Within r2SCAN+SOC, TaIrNi2 [P4/mmm] (on the lattice of TaCoNi2) is found to have a calculated band gap of 0.00 eV. CuAu₂P [P4/mmm, no. 123] was studied in hybrid DFT (HSE06) (remark: doubtful), where its mean magnitude of the group velocity on the Fermi surface equals 8.713 10⁵ m/s. Within r2SCAN+D3(BJ), SnS2 [P42/nmc] is found to have a bulk modulus B of 28 GPa. Measurements on SnS2 (berndtite, P-3m1) find a bulk modulus of 29 GPa (single crystal, isothermal, linear P-V fit to 5 GPa, static compression). Within DFT (r2SCAN), Zn₂Pb₄Se₃Te₃ [C2/m, no. 12] (at 6 GPa) is found to have a volume of 25.8 Å^3/atom. NiFe₂Mn [P4/mmm, no. 123] (+1.6% biaxial strain in the (001) plane) was studied in DFT (r2SCAN) (remark: doubtful), where its elastic strain energy equals 2.116 meV atom⁻¹ and its ⟨σ_∥⟩ (tension positive) equals 1.742 GPa. Within hybrid DFT (HSE06), CoCd₆ [R3̄, no. 148] (remark: doubtful) is found to have a lowest optical-branch frequency at the BZ center (negative for an imaginary mode) of 60.84 cm^-1. Within DFT (r2SCAN), Co4PtPd2Ni3 [P4mm] is found to have a lowest optical-branch frequency at the BZ center (negative for an imaginary mode) of 52.43 cm^-1. Al₃MgEu [I4̄m2, no. 119] was studied in SevenNet-0 (machine-learned potential), where its G_VRH equals 15.90 GPa, its polycrystalline Young's modulus (Hill) equals 42.87 GPa, its elastic tensor component C11 equals 56.09 GPa, its elastic tensor component C12 equals 37.81 GPa, its elastic tensor component C13 equals 41.22 GPa and its elastic tensor component C33 equals 79.03 GPa. Within PET-MAD-S 1.6 (machine-learned potential), ordered Ca₀.₈Sr₀.₂Te [R3̄m, no. 166] (remark: without LO-TO splitting) is found to have a highest optical phonon frequency at Γ of 227 cm^-1. Within PBEsol+SOC, Ag₃Ti₂ [I4/mmm, no. 139] (at 15 GPa) is found to have a DOS near E_F (about ±0.2 eV) of 0.985 states/eV per atom, a largest local magnetic moment (spin contribution) of 0.454 μ_B and a max. abs. orbital moment on a single atom of 0.007 μ_B. Within BLYP, ZnCoBa₂Se₆ [Fm3̄m, no. 225] is found to have a net magnetization of 0.15 Bohr magnetons per atom. wolframite-type TaScO₄ (-2.4% uniaxial strain along [010]) was studied in M06-HF, where its calculated lowest direct band-gap energy E_dir equals 12.86 eV. Within hybrid DFT (HSE06), vacancy-ordered double perovskite Cs2TeCl6 [Fm-3m] is found to have a crystal density of 3.264 g/cm³, an avg. NN distance r_NN of 2.818 Å, an a-axis length of 10.72 Å and a mean first-shell distance at the Cl site of 2.539 Å. Measurements on it find a density of 3.5 g/cm³ (K2PtCl6 type, 298 K, pycnometry in CCl4) and a = 10.45 Å (J1_1 (K2PtCl6 type)). Mo2V2C3 [R3m] (at 8 GPa) was studied in DFT (r2SCAN), where its calculated band gap equals 0.00 eV. Mg2V3O8 [C2/m] (+3% biaxial strain in the (001) plane) was studied in WC, where its largest local magnetic moment (spin contribution) equals 0.780 μ_B. Within DFT (r2SCAN), Pt₂Ti₄Si₃Ge [Amm2, no. 38] is found to have a crystal density of 8.207 g/cm³, an avg. NN distance r_NN of 2.453 Å, an a-axis length of 3.827 Å, a lattice parameter b of 8.863 Å, a c-axis length of 8.812 Å and an average nearest-neighbor distance at the 4-coordinate Pt site of 2.442 Å. Pb2Ti4O9F2 [C2/m] was studied in GLLB-SC, where its harmonic average of the effective mass of holes over crystal directions equals 2.147 m0. Within QSGW, orthorhombic GeSe is found to have a calculated lowest direct band-gap energy E_dir of 1.452 eV. In the lab, it shows a smallest direct gap of 1.21 eV (orthorhombic layered, 300 K, photoreflectance). InCoFe [P6₃/mmc, no. 194] was studied in EV93, where its DOS near E_F (about ±0.2 eV) equals 0.794 states/eV per atom, its spin polarization near the Fermi level equals -45.82 % and its largest local magnetic moment (spin contribution) equals 2.747 μ_B. Within PET-OMAD-S (machine-learned potential), ordered Cs₁.₅Rb₁.₅Bi [P3m1, no. 156] is found to have a lowest optical-branch frequency at the BZ center (negative for an imaginary mode) of 23.32 cm^-1. zincblende MgSe (+2.25% shear strain between [001] and [110]) was studied in hybrid DFT (HSE06), where its calculated lowest direct band-gap energy E_dir equals 3.529 eV, its harmonic average of the effective mass of holes over crystal directions equals 0.532 m0, its elastic strain energy equals 1.062 meV atom⁻¹ and its τ_shear equals 0.573 GPa. In the lab, unstrained MgSe (zincblende, F-43m) shows a band gap of 4.0 eV. orthorhombic PbCsBr₃ was studied in DFT-PBEsol, where its Debye temperature (elastic) equals 117.8 K. Within HSE03, Y5Ti3N8 [R-3m] is found to have a calculated band gap of 0.00 eV. Pd₄RuFe₅ [Cmmm, no. 65] was studied in DFT-PBEsol, where its DOS near E_F (about ±0.2 eV) equals 0.957 states/eV per atom, its spin polarization near the Fermi level equals -9.94 % and its largest local magnetic moment (spin contribution) equals 2.869 μ_B. HfFe2Sn3 [Cmmm] was studied in PBEsol+DMFT, where its largest persistent d-electron local moment in the paramagnet equals 0.564 μ_B, its maximum short-time (τ = 0) d-shell moment equals 1.839 μ_B and its effective mass enhancement equals 1.577. A two-dimensional structure of CdBr₂ (+1% uniaxial strain in its plane, at right angles to a shortest lattice vector) was studied in DFT (r2SCAN) (remark: without LO-TO splitting), where its highest optical phonon frequency at Γ equals 179 cm^-1. chalcopyrite-type ZnSiP₂ (-0.8% biaxial strain in the (001) plane) was studied in hybrid DFT (HSE06), where its calculated lowest direct band-gap energy E_dir equals 2.096 eV, its harmonic average of the effective mass of holes over crystal directions equals 0.340 m0, its elastic strain energy equals 1.127 meV atom⁻¹ and its ⟨σ_∥⟩ (tension positive) equals -1.193 GPa. In experiments on unstrained ZnSiP2 (I-42d), the smallest direct gap is 3.03 eV (80 K, thermoreflection) and the hole mass is 0.4 m_e (300 K, Hall effect). Within DFT (r2SCAN), MgAg₂Sr₂O₂Se₂ [I4/mmm, no. 139] is found to have a crystal density of 6.044 g/cm³, an avg. NN distance r_NN of 2.498 Å, an a-axis length of 4.122 Å, a c-axis length of 19.57 Å and an average nearest-neighbor distance at the 4-coordinate Mg site of 2.061 Å. SnPbLi₂S₂Se₂ [P2, no. 3] was studied in DFT (LDA), where its calculated lowest direct band-gap energy E_dir equals 1.865 eV. Rh₅Hf [Cmmm, no. 65] (on the lattice of TiRh5) was studied in DFT (r2SCAN), where its DOS near E_F (about ±0.2 eV) equals 0.997 states/eV per atom. C₆H₈Al₂O₄ [P1̄, no. 2] (at 3 GPa) was studied in LC-ωPBE, where its calculated lowest direct band-gap energy E_dir equals 9.599 eV. C₁₀H₁₁NTe [P1̄, no. 2] (at 1 GPa) was studied in r2SCAN+D3(BJ), where its calculated lowest direct band-gap energy E_dir equals 2.985 eV.